Calculated properties

## tetragonal YSi2, biaxial ε∥ = +1.2%, (001) plane
DFT (PBEsol) results
volume: 18.9 Å³ per atom
observed: unstrained YSi2 (P6/mmm): volume 17.71 Å³/atom (diffraction)

## RuAl2B2 (P4/mbm)
r2SCAN meta-GGA results
density of states within about 0.2 eV of the Fermi level: 0.214 states/eV per atom
shear modulus (Hill average): 124.4 GPa
Young's modulus (Hill average): 314.1 GPa
elastic constant C11: 514.4 GPa
elastic constant C12: 105.4 GPa
elastic constant C13: 92.12 GPa